Q: What does GW (G0W0@r2SCAN) give for Hf1 O6 Sc1 Ta1 (space group P4$_{2}$nm, #102) (+4.5% uniaxial deformation along [100])?
A: The calculated minimum direct energy gap is 5.264 eV.

Q: What does DFT-LDA give for Sc3InN4 (space group Cmmm) (+4.5% biaxial strain in the (001) plane)?
A: The calculated minimum direct energy gap is 0.385 eV.

Q: What does PBEsol+D3(BJ) give for Al1 Cl6 Cs2 Na1 (space group Fm$\bar{3}$m, #225)?
A: The calculated minimum direct energy gap is 4.061 eV.

Task: estimate the TPSS result for PtS (platinum(II) sulfide) (space group P4$_{2}$/mmc, #131) (at 6 GPa).
Answer: calculated minimum direct energy gap 0.723 eV
In experiments on PtS (P42/mmc) at ambient pressure, the band gap is 0.64 eV (thermal gap).

Q: What does HSE06 hybrid DFT give for B3 magnesium selenide ((001) plane strained biaxially by +1.6%, remaining dimensions unchanged)?
A: The calculated minimum direct energy gap is 3.467 eV.
In the lab, unstrained MgSe (zincblende, F-43m) shows a band gap of 4.0 eV.

Task: estimate the HISS result for titanium dioxide-B.
Answer: calculated minimum direct energy gap 5.369 eV
In the lab, TiO2 (anatase, I41/amd) shows a smallest direct gap of 3.5 eV.

Task: estimate the RS-DDH result for Ba1 Lu2 Se4 (space group Fd$\bar{3}$m, #227).
Answer: calculated minimum direct energy gap 3.674 eV

Q: What does HSE06 hybrid DFT give for GaAlB2N4 (space group R3m) (+0.5% biaxial strain in the (0001) plane)?
A: The calculated minimum direct energy gap is 5.052 eV.

Q: What does HSE12 give for Al1 Ga2 In2 P5 (space group R3m, #160)?
A: The calculated minimum direct energy gap is 2.044 eV.

Task: estimate the DFT (PBEsol) result for In2 La1 O6 Sc1 (space group R$\bar{3}$, #148) (at the lattice parameters of LaAlIn$_{2}$O$_{6}$).
Answer: calculated minimum direct energy gap 3.109 eV

Q: What does LAK give for ScInAl2N4 (space group C2/m)?
A: The calculated minimum direct energy gap is 2.703 eV.

Q: What does HISS+SOC give for Al2 Br1 Cl1 Te2 (space group Cm, #8)?
A: The calculated minimum direct energy gap is 3.334 eV.

Task: estimate the rev-vdW-DF2 result for 2H-molybdenum ditelluride (space group P6$_{3}$/mmc, #194) (at 2 GPa).
Answer: calculated minimum direct energy gap 0.950 eV
Experiment gives MoTe2 (P63/mmc) at ambient pressure a smallest direct gap of 1.03 eV (room-temperature photoluminescence).

Q: What does HSE06 hybrid DFT give for stannite Cu$_{2}$HgGeS$_{4}$ ((110) plane strained biaxially by +1%, remaining dimensions unchanged)?
A: The calculated minimum direct energy gap is 1.144 eV, the E$_{strained}$ − E$_{unstrained}$ is 2.036 meV per atom and the average in-plane stress (tensile positive) is 1.585 GPa.
In experiments on unstrained Cu2HgGeS4 (high-temperature orthorhombic, Pmn21), the band gap is 1.6 eV.

Q: What does M08-HX give for S2 Se3 Zn5 (space group R3m, #160)?
A: The calculated minimum direct energy gap is 5.120 eV.
When ZnS0.4Se0.6 (alloy, F-43m) is measured, the band gap is 2.83 eV (film, optical transmittance).

Task: estimate the r2SCAN meta-GGA result for Cd1 Mg5 S2 Se2 Te2 (space group P1, #1) (at the lattice parameters of Mg$_{5}$ZnS$_{2}$Se$_{2}$Te$_{2}$).
Answer: calculated minimum direct energy gap 2.439 eV

Task: estimate the HSE06 hybrid DFT result for LaInO3 (space group P63/mmc) (+1.2% biaxial strain in the (0001) plane).
Answer: calculated minimum direct energy gap 3.961 eV, E$_{strained}$ − E$_{unstrained}$ 2.322 meV per atom and average in-plane stress (tensile positive) 2.192 GPa

Q: What does DD-r2SCANH give for Bi4Sb2S3 (space group P-3m1)?
A: The calculated minimum direct energy gap is 0.836 eV.

Q: What does HSE06 hybrid DFT give for Cd1 Mg1 O4 Zn2 (space group Cmmm, #65) ([010], [001] shear strain component = +2.25%)?
A: The calculated minimum direct energy gap is 2.521 eV, the E$_{strained}$ − E$_{unstrained}$ is 0.993 meV per atom and the shear stress σ$_{s}$ is 1.345 GPa.

Task: estimate the r2SCAN meta-GGA result for MgSiN$_{2}$ (magnesium silicon nitride) (space group Cm, #8).
Answer: calculated minimum direct energy gap 3.074 eV
Experiment gives MgSiN2 (Pna21) a smallest direct gap of 6.35 eV (film, optical transmittance).

Q: What does HSEsol give for Cd1 Mg3 S4 (space group Cmmm, #65)?
A: The calculated minimum direct energy gap is 2.599 eV.

Q: What does vdW-DF-cx give for ScPdP (space group F-43m)?
A: The calculated minimum direct energy gap is 1.151 eV.

Q: What does HSE06 hybrid DFT give for LiSeAsS (space group Pm)?
A: The calculated minimum direct energy gap is 0.497 eV, the hole conductivity effective mass (directional harmonic mean) is 0.293 m_e, the shear modulus (VRH average) is 20.92 GPa, the modulus of elasticity (Hill average) is 51.14 GPa, the Poisson's ratio ν$_{H}$ in the Hill approximation is 0.223 and the longitudinal wave velocity of the polycrystalline aggregate is 3.896 km/s.

Q: What does HSE06 hybrid DFT give for In2Al5P3As4 (space group R3m)?
A: The calculated minimum direct energy gap is 2.302 eV.